{"compound": "defect chalcopyrite mercury indium selenide", "lab value": "band gap = 1.45 eV", "method": "PBE0@PBE", "theoretical smallest direct gap [eV]": 1.936}
{"compound": "MoPF", "space_group": "P-6m2, #187", "method": "LDA", "net magnetic moment [μB per atom]": 0.10}
{"compound": "CdCrO2", "space_group": "P2_1/m, #11", "method": "GGA-PBEsol", "density [g/cm³]": 5.789, "mean distance to the nearest neighbour [Å]": 1.987, "mean distance from the Cr site to its 4 nearest neighbours [Å]": 1.942}
{"compound": "ordered Ca0.5Sr0.5FI", "space_group": "R-3m, #166", "method": "PET-MAD-S 1.6+D3(BJ) (machine-learned potential)", "lowest optical phonon at the zone centre (negative if imaginary) [cm⁻¹]": 17.57}
{"compound": "HfSnS4", "space_group": "P3m1, #156", "system": "+2.25% shear, axes [1-100] and [11-20]", "method": "GW (G0W0@PBE)", "theoretical smallest direct gap [eV]": 2.579}
{"compound": "Mg2ZnO3", "space_group": "P-3m1, #164", "system": "+2% axial strain in the [0001] direction", "method": "GGA-PBE", "lattice constant a [Å]": 3.017, "lattice constant c [Å]": 7.542, "density [g/cm³]": 4.524, "mean distance to the nearest neighbour [Å]": 2.136, "shortest distance from Zn to its first shell of neighbours [Å]": 2.179, "longest distance from Zn to its first shell of neighbours [Å]": 2.179}
{"compound": "HfNbNi2", "space_group": "P4/mmm, #123", "system": "3 GPa", "method": "PET-OMat-S (machine-learned potential)", "volume [Å³ per atom]": 15.0}
{"compound": "copper antimony ditelluride", "space_group": "R3m, #160", "system": "2 GPa", "method": "LDA", "density of states within about 0.2 eV of the Fermi level [states/eV per atom]": 0.451, "mean Fermi velocity [10⁵ m/s]": 4.812}
{"compound": "TiMo", "space_group": "Cmmm, #65", "method": "GGA-PBE", "density [g/cm³]": 7.483, "mean distance to the nearest neighbour [Å]": 2.673, "lattice constant a [Å]": 3.176, "lattice constant b [Å]": 4.674, "lattice constant c [Å]": 4.300, "mean distance from the Ti site to its 8 nearest neighbours [Å]": 2.749}
{"compound": "lanthanum lutetium oxide", "space_group": "P2_1/m, #11", "system": "(001) in-plane biaxial strain of +2%", "method": "GGA-PBEsol", "longest distance from O to its first shell of neighbours [Å]": 2.450, "strain normal to the (001) plane [%]": -2.402}
{"compound": "NiPt", "space_group": "P-6m2, #187", "lab value": "Ni0.5Pt0.5 (alloy, Fm-3m): ordered moment = 0.28 μB (for Ni, magnetic diffuse neutron scattering)", "method": "vdW-DF-C09", "density of states within about 0.2 eV of the Fermi level [states/eV per atom]": 1.751, "mean Fermi velocity [10⁵ m/s]": 2.412, "spin polarisation near the Fermi level [%]": -75.21, "largest spin moment on one atom [μB]": 0.798}
{"compound": "corundum vanadium sesquioxide", "system": "+3% shear, axes [11-20] and [1-100]", "lab value": "unstrained V2O3 (R-3c): ordered moment = 1.2 μB (for V)", "method": "GGA-PBEsol", "largest spin moment on one atom [μB]": 1.016, "energy relative to the unstrained cell [meV/atom]": 2.680, "shear stress [GPa]": 3.012}
{"compound": "Hf8O13", "space_group": "R-3, #148", "method": "MACE-MPA-0 (machine-learned potential)", "lowest optical phonon at the zone centre (negative if imaginary) [cm⁻¹]": -91.80}
{"compound": "ordered InGa0.5Al1.5PN2", "space_group": "P1, #1", "method": "GGA-PBEsol", "theoretical smallest direct gap [eV]": 1.406}
{"compound": "SnS2", "space_group": "Fd-3m", "lab value": "SnS2 (CdI2 type (C6), P-3m1): smallest direct gap = 2.88 eV (direct transition, optical absorption)", "method": "HSE", "theoretical smallest direct gap [eV]": 2.071}
{"compound": "ordered Zr0.75Hf0.25O2", "space_group": "Pmm2, #25", "system": "+1% axial strain in the [001] direction", "method": "GGA-PBEsol", "volume [Å³ per atom]": 11.1}